Computed values

* MgZn3O4 [P3m1]: optB88-vdW calculated E$_{gap}$ 1.2 eV; vs lab value: Mg0.25Zn0.75O (alloy, wurtzite, P63mc): band gap 3.8 eV (film, 300 K, optical absorption)
* MgPbO$_{2}$, two-dimensional (2D) nanosheet: GLLB-SC calculated E$_{gap}$ 4.3 eV
* monoclinic ordered Hf$_{0.5}$Zr$_{0.5}$O$_{2}$ [Pc], -1% biaxial strain in the (001) plane: GLLB-SC calculated E$_{gap}$ 7.2 eV
* tetragonal Ba$_{2}$ZrTiO$_{6}$ [P4mm], started as Cm: HSEsol calculated E$_{gap}$ 3.8 eV; vs lab value: Ba2ZrTiO6 (alloy, Pm-3m): band gap 3.3 eV (diffuse reflectance)
* caesium hexachloroplatinate [Fm-3m, no. 225], under uniaxial strain of -1.5% in the [001] direction: AM05 calculated E$_{gap}$ 1.9 eV; vs lab value: unstrained Cs2PtCl6 (Fm-3m): optical gap 2.16 eV (powder)
* trigonal GaAl$_{2}$P$_{3}$ [P3m1], -2.4% biaxial strain in the (0001) plane: PBEsol calculated E$_{gap}$ 1.1 eV
* tetragonal Ca$_{2}$InVO$_{6}$ [P4/mmm]: HSE03 calculated E$_{gap}$ 0.0 eV
* CuPt-ordered InP$_{0.5}$As$_{0.5}$, +1% uniaxial strain along [0001]: r²SCAN calculated E$_{gap}$ 0.4 eV